- Mg3ZnO4 [P3m1], +3% biaxial strain in the (11-20) plane, other dimensions held: PBE0 calculated smallest direct gap 4.374 eV
- O1 S2 Sb2, 2D form, in-plane uniaxial ε = +1.2%, ⊥ shortest lattice translation: LDA calculated smallest direct gap 1.912 eV
- Mg1 S1 Se1 Zn1 [P3m1]: PBEsol calculated smallest direct gap 1.534 eV
- Cd3ZnBr8, sheet: LDA calculated smallest direct gap 3.301 eV
- LiAgCl2 [R-3m]: HSE06@PBE calculated smallest direct gap 4.630 eV
- Mg1 O2 Zn1 [P3m1], under biaxial strain of +3.6% in the (0001) plane, other dimensions fixed: GW (G0W0@PBE) calculated smallest direct gap 3.038 eV; vs observed: Mg1 O2 Zn1 (alloy, P63mc): band gap = 4.5 eV (film)
- As5 In6 P1 [P3m1]: PBE0 calculated smallest direct gap 1.208 eV
- defect chalcopyrite ZnGa2S4 [I-4], (001) plane strained biaxially by -2%: HSE06@PBE calculated smallest direct gap 3.503 eV
- chalcopyrite CdGeP2: HSE06@PBE calculated smallest direct gap 1.569 eV; vs observed: band gap = 1.72 eV (chalcopyrite, 300 K, direct, undoped)
- Zn4S3Se [P3m1], at 3 GPa: PBE calculated smallest direct gap 1.787 eV
- K1 O6 Sn2 Y1 [P4/mmm]: PBE calculated smallest direct gap 1.887 eV
- Sb2 Se2 Te1 [R3m], (0001) plane strained biaxially by +1.5%: PBE0 (remark: doubtful: the step to a band edge, which was taken from another method's bands, may not hold here) calculated smallest direct gap 0.568 eV
- cuprite (Cu2O): GW (G0W0@LDA) calculated smallest direct gap 1.396 eV; vs observed: band gap = 2.1 eV (direct)
- matlockite-type SrFCl: HSEsol calculated smallest direct gap 7.212 eV
- cubic CsPbBr3: PBEsol calculated smallest direct gap 1.446 eV
- S4 Se2 Sn3 [Cm]: LDA calculated smallest direct gap 0.743 eV